Calculated properties

Formula  Symmetry  System  Theory  Remark  Result  lab value
NbWSe4  P-6m2  -3% uniaxial strain along [1-100]  r2SCAN+rVV10  -  density of states within about 0.2 eV of the Fermi energy 0.437 states/eV per atom; strain energy per atom 9.885 meV per atom; σ (uniaxial, tension positive) -4.920 GPa  -
CaMgF4  P4/mmm  under biaxial strain of -1% in the (100) plane  PBE0@PBE  -  calculated minimum direct energy gap 9.198 eV  -
Ru2Cl5Br  Amm2  -  DFT-LDA  -  density of states within about 0.2 eV of the Fermi energy 0.726 states/eV per atom  -
Sr2HfRuO6  C2/m  -  MACE-MPA-0 (machine-learned potential)  -  lowest zone-center optical phonon frequency (negative if imaginary) 55.68 cm⁻¹  -
In3AlN4  Cmmm  -  DFT (PBE)  doubtful  lowest zone-center optical phonon frequency (negative if imaginary) -36.00 cm⁻¹  -
TiWN2  P-6m2  -  PET-OMAD-S (machine-learned potential)  -  formation energy per atom -1.2 eV per atom  -
Sc2In2AlN5  I4mm  -  SCAN  -  mh* (harmonic average over directions) 0.644 mₑ  -
Ga3AlAs4  Amm2  under an applied pressure of 6 GPa  PET-OMat-S (machine-learned potential)  without LO-TO splitting  highest optical phonon frequency at Γ 384 cm⁻¹  -
PbBi2Nb2O9  I4/mmm  at 4 GPa  PET-OMAD-S+D3(BJ) (machine-learned potential)  -  average volume per atom 13 Å^3/atom  PbBi2Nb2O9 (I4/mmm) at ambient pressure: volume = 13.78 Å³/atom (diffraction)
La5Pb3C  P63/mcm  -  PET-OMat-S (machine-learned potential)  without LO-TO splitting  highest optical phonon frequency at Γ 421 cm⁻¹  -
Ba2SbVO6  Pm  -  r2SCAN meta-GGA  -  calculated band gap Eg 0.0 eV  -
wurtzite AlN  P63mc  -0.75% biaxial strain in the (0001) plane  revPBE+D3(BJ)  -  strain energy per atom 1.740 meV per atom; direction-averaged in-plane stress σip (positive for tension) -3.562 GPa  -
K3CdFe2F9  P4/mmm  -  PBE+U  -  largest atomic spin magnetic moment 3.790 Bohr magnetons  -
LaLuAl2O6  P-3m1  under an applied pressure of 9 GPa  DFT (PBEsol)  -  average volume per atom 12 Å^3/atom  -
Pb2In2O5  Ima2  -  HSE06@PBE  -  calculated band gap Eg 2.4 eV  -
TaNbAsP  Imm2  under biaxial strain of -1.2% in the (010) plane  optB86b-vdW  -  density of states within about 0.2 eV of the Fermi energy 0.170 states/eV per atom; mean carrier speed at the Fermi energy 3.473 10⁵ m/s; strain energy per atom 4.056 meV per atom; direction-averaged in-plane stress σip (positive for tension) -3.294 GPa  -
VSeTe  -  2D sheet  r2SCAN+rVV10  -  electron affinity (EA) 5.0 eV  -
AgCuIn4  I422  -  r2SCAN meta-GGA  doubtful: it includes the strain energy of another functional's geometry  formation energy per atom 0.0 eV per atom  -
TiSiO4  Cmmm  under biaxial strain of +1.6% in the (010) plane  GW (G₀W₀@PBE)  -  calculated minimum direct energy gap 2.743 eV  -
thortveitite-type Mg2As2O7  -  -  DFT (PBEsol)  -  calculated minimum direct energy gap 3.039 eV  -
alpha-Bi2Se3  -  +1.6% biaxial (0001) strain at constant perpendicular cell length  PBE+D3(BJ)  -  strain energy per atom 4.742 meV per atom; direction-averaged in-plane stress σip (positive for tension) 1.655 GPa  -
TiAl2  Cmmm  under biaxial strain of -2.4% in the (001) plane  DFT (PBE)  -  maximum first-shell Ti–neighbour separation r_max 2.920 Å; strain along the (001) plane normal 1.736 %  -
3R-WS2  R3m  -  GW (G₀W₀@PBE)  -  calculated band gap Eg 1.3 eV  optical gap = 2.07 eV (3R)
MnNi3O4  P2/m  +2% biaxial strain in the (001) plane, other dimensions held  DFT (PBEsol)  -  density of states within about 0.4 eV of the Fermi energy 0.420 states/eV per atom; strain energy per atom 9.737 meV per atom; direction-averaged in-plane stress σip (positive for tension) 8.194 GPa  -